DFT results

Task: estimate the r2SCAN+U result for La4Co3O10 (Fmm2).
Answer: formation energy per atom -2.73 eV atom⁻¹

Q: What does derived from the RPA on formation and cohesion (on PBEsol's orbitals) give for AlAuLi2 (F-43m)?
A: The formation energy per lithium atom in the random phase approximation is -0.97 eV.

Task: estimate the DFT (r2SCAN) result for TiMn2Br7 (Cm) (remark: the magnetic order is undecided).
Answer: total magnetic moment per atom 0.00 Bohr magnetons per atom

Q: What does DFT (r2SCAN) give for CsZnAs (P63/mmc)?
A: The calculated energy gap is 0.76 eV.

Q: What does hybrid DFT (HSE06) give for h-samarium manganite?
A: The volume is 13.1 Å³/atom.
Experimentally, SmMnO3 (Pnma) has a volume of 11.73 Å³/atom (diffraction).

Q: What does r2SCAN+U linear response, Monte Carlo give for FeCoF6 (P21/c) (transition: Néel)?
A: The AFM transition temperature T_N from linear-response J_ij is 377 K.

Task: estimate the r2SCAN+U result for CrTl3O4 (Fmm2).
Answer: density ρ 8.06 g/cm3, energy relative to competing phases 75 meV/atom and DOS at E_F 0.06 per eV per atom

Q: What does DFT (r2SCAN) give for MnMo2B3 (Cmcm)?
A: The calculated energy gap is 0.00 eV.

Task: estimate the DFT (PBE) result for pašavaite (Pb2Pd3Te2).
Answer: volume 24.8 Å³/atom
Measurements on Pb2Pd3Te2 (Pmmn) find a volume of 23.04 Å³/atom (diffraction).

Task: estimate the r2SCAN+rVV10 result for MoNbSr2O6 (I4/m).
Answer: total magnetic moment per atom 0.00 Bohr magnetons per atom

Q: What does hybrid DFT (HSE06) give for Ag2NaSbS3 (Cc)?
A: The calculated minimum vertical gap between the valence and conduction bands is 2.22 eV.

Task: estimate the r2SCAN+U result for Ba3CrSn2O9 (C2/m).
Answer: current spin polarization along the optimal direction 0.0 %, largest altermagnetic splitting between spin-up and spin-down bands 0.00 eV and average AM spin splitting 0.000 eV

Q: What does DFT (PBE) give for V7S8 (P-3m1)?
A: The volume is 14.8 Å³/atom.

Task: estimate the r2SCAN+U result for ferric oxide (Cmce).
Answer: volume 11.0 Å³/atom
Experimentally, Fe2O3 (R-3c) has a volume of 10.04 Å³/atom (diffraction).

Q: What does r2SCAN+U give for ScU3O12H6 (R-3)?
A: The G-modulus is 44 GPa and the elastic modulus (E) is 105 GPa.

Q: What does r2SCAN+rVV10 give for LaRhSi (P213)?
A: The volume is 21.6 Å³/atom.

Task: estimate the DFT (r2SCAN) result for LuCuBeS3 (Cmc21).
Answer: volume 18.6 Å³/atom

Task: estimate the DFT (r2SCAN) result for WTi2C3 (Immm).
Answer: volume 10.1 Å³/atom

Q: What does r2SCAN+U give for murdochite-type MnMg6O8?
A: The largest atomic magnetic moment is 2.64 μ_B, the volume magnetization μ_0M is 0.00 T and the FM stabilisation energy against the most favourable competing order is -2 meV per magnetic atom.

Q: What does DFT (PBE) give for low-temperature orthorhombic NaCN (Pmmn)?
A: The total magnetic moment per atom is 0.00 Bohr magnetons per atom.

Q: What does DFT (r2SCAN) give for Cr4FeLiSe8 (F-43m)?
A: The volume is 20.8 Å³/atom.

Task: estimate the DFT (r2SCAN) result for Al7NiCrV (I4/mmm) (no spin).
Answer: B_0 141 GPa

Q: What does DFT (r2SCAN) give for Cu4PbBaO4 (P2/c)?
A: The density ρ is 6.85 g/cm3, the energy relative to competing phases is 35 meV/atom and the energy of cohesion is 4.29 eV atom⁻¹.

Task: estimate the DFT (r2SCAN) result for Sr2As2O3Se2 (C2).
Answer: density ρ 4.41 g/cm3 and energy of cohesion 4.34 eV atom⁻¹

Task: estimate the DFT (r2SCAN) result for FeLi2I4 (P-42m).
Answer: largest atomic magnetic moment 3.48 μ_B, volume magnetization μ_0M 0.00 T and FM stabilisation energy against the most favourable competing order -2 meV per magnetic atom

Task: estimate the r2SCAN+rVV10 result for SnBa3S4 (R3m).
Answer: total magnetic moment per atom 0.00 Bohr magnetons per atom

Task: estimate the hybrid DFT (HSE06) result for WBaON2 (Pc).
Answer: calculated minimum vertical gap between the valence and conduction bands 1.90 eV

Q: What does DFT (r2SCAN) give for IrB3S3 (R-3)?
A: The calculated energy gap is 2.15 eV.

Q: What does DFT (r2SCAN) give for Cs2AuF5 (C2/m)?
A: The density ρ is 5.23 g/cm3, the energy relative to competing phases is 18 meV/atom and the energy of cohesion is 3.32 eV atom⁻¹.

Task: estimate the DFT (r2SCAN) result for ZnRh2Nb (Fm-3m).
Answer: formation energy per atom -0.54 eV atom⁻¹

Task: estimate the DFT (r2SCAN) result for TiW (Fd-3m).
Answer: total magnetic moment per atom 0.42 Bohr magnetons per atom

Q: What does DFT (PBE) give for Li2Si (R-3m)?
A: The volume is 16.7 Å³/atom.